First-principles data

compound; space group; case; theory; remark; ρ(300 K) [μΩ·cm]; measured
TiSi; Fm-3m, no. 225; -; r2SCAN; doubtful; 46.9; TiSi (orthorhombic, Pnma): resistivity 63 μΩ cm
MoP; P-6m2, no. 187; -0.75% uniaxial strain along [1-100]; PBEsol; -; 10.1; -
VGeSi; I4mm; -; r2SCAN; -; 12.9; -
ordered Hf0.5Ti1.5AlC; P3m1, no. 156; -; PBEsol; -; 12.8; -
LaAl2Ge2; P-3m1; -1% uniaxial strain along [0001]; PBEsol; -; 21.5; -
α-ThSi2-type LaSi2; -; on the lattice of SrSi2; PBEsol; -; 24.2; unstrained LaSi2 (tetragonal, I41/amd): resistivity 236 μΩ cm
Ni2Si; I4/mmm; -; PBEsol; -; 5.1; Ni2Si (orthorhombic, Pnma): resistivity 25 μΩ cm (approximate)
rock-salt ZrN; Fm-3m; +3.6% biaxial strain in the (001) plane; PBEsol; -; 15.7; unstrained ZrN (fcc, Fm-3m): resistivity 21 μΩ cm
Ta; Im-3m; +0.5% biaxial strain in the (001) plane; r2SCAN; -; 14.6; unstrained Ta (bcc, Im-3m): resistivity 12.5 μΩ cm (298 K)
211 MAX phase AlTi2C; -; +3% biaxial strain in the (0001) plane, other dimensions held; PBEsol; -; 13.3; unstrained AlTi2C (P63/mmc): resistivity 22.6 μΩ cm (298 K, electrical conductivity)
CsCl-type LaMg; -; -2% uniaxial strain along [001]; PBEsol; -; 40.7; -
Al3Ag; I4/mmm, no. 139; -; PBEsol; -; 6.4; -
rhombohedral MoB2; -; +1.5% biaxial strain in the (0001) plane; PBEsol; -; 9.9; unstrained MoB2 (phase not stated): resistivity 45 μΩ cm (293 K)
Ti; P6/mmm, no. 191; -; PBEsol; -; 50.6; Ti (α, hcp, P63/mmc): resistivity 42 μΩ cm (293 K)
Al3Ru2; I4/mmm, no. 139; -; PBEsol; -; 8.8; -
Al; -; -1% uniaxial strain along [110]; r2SCAN; -; 2.1; unstrained Al (Fm-3m): resistivity 2.65 μΩ cm (293 K)
NaCl-type ScP; -; at 16 GPa; r2SCAN; -; 8.7; -
ordered MoAs0.5P0.5; P-6m2, no. 187; -; PBEsol; -; 12.5; -
D022 NbPd3; I4/mmm; -; PBEsol; -; 12.6; -
Pd; -; +0.75% biaxial strain in the (001) plane; PBEsol; -; 8.4; unstrained Pd (Fm-3m): resistivity 10.73 μΩ cm (polycrystal, 298 K)
TaTiN; P3m1, no. 156; -; PBEsol; -; 20.8; -
B2 CdSr; -; -; r2SCAN; -; 19.6; -
L12 Ag3Mg; -; -; PBEsol; -; 3.0; -
hexagonal NbB2; -; -1% uniaxial strain along [11-20]; r2SCAN; -; 9.6; unstrained NbB2 (P6/mmm): resistivity 12 μΩ cm (295 K, handbook value)
MoNb; P2_1/m, no. 11; -; PBEsol; -; 5.2; -
MgY; Pm-3m, no. 221; on the lattice of YZn; r2SCAN; -; 46.1; -
VTaN; P4/nmm, no. 129; -; PBEsol; -; 15.7; -
bcc V; -; -1% biaxial strain in the (001) plane; PBEsol; -; 23.3; unstrained V (Im-3m): resistivity 19.9 μΩ cm (295 K, ideal, residual resistivity subtracted)
NbTaSi; P3m1, no. 156; -; PBEsol; -; 23.3; -
Ba; I4/mmm, no. 139; -; PBEsol; -; 30.4; Ba (Im-3m): resistivity 33.2 μΩ cm (polycrystal, 293 K, handbook value)
Au3Cu; Pm-3m; -; PBEsol; -; 4.8; resistivity 3.7 μΩ cm (298 K, ordered, phonon part only)
CaPd2Si2; I4/mmm; on the lattice of CaNi2Si2; PBEsol; -; 18.6; -